1. chromium nitride (CrN) [P6_3/mmc]: r2SCAN bulk modulus K 265 GPa; vs experimental value: CrN (Pnma): bulk modulus 243 GPa (zero-pressure modulus from compression)
2. barium chloride (BaCl2) [P6_3/mmc]: r2SCAN r2SCAN electronic dielectric constant 3.34
3. Bi2SiS5 [P21]: r2SCAN+rVV10 mean atomic volume 26 Å3/atom
4. BaY2TiO6 [P42/n]: r2SCAN calculated band gap 3.4 eV
5. yttrium gallium oxide (YGaO2) [Pmmn]: r2SCAN mean atomic volume 18 Å3/atom
6. holmium cobalt iron chloride (HoCoFeCl7) [P6_3mc]: r2SCAN+U+rVV10 mean atomic volume 28 Å3/atom
7. gold aluminum silicide (AuAl5Si4) [I4/mmm]: r2SCAN calculated band gap 0.0 eV
8. sodium osmium fluoride (Na2OsF7) [P-1]: r2SCAN+rVV10 mean atomic volume 14 Å3/atom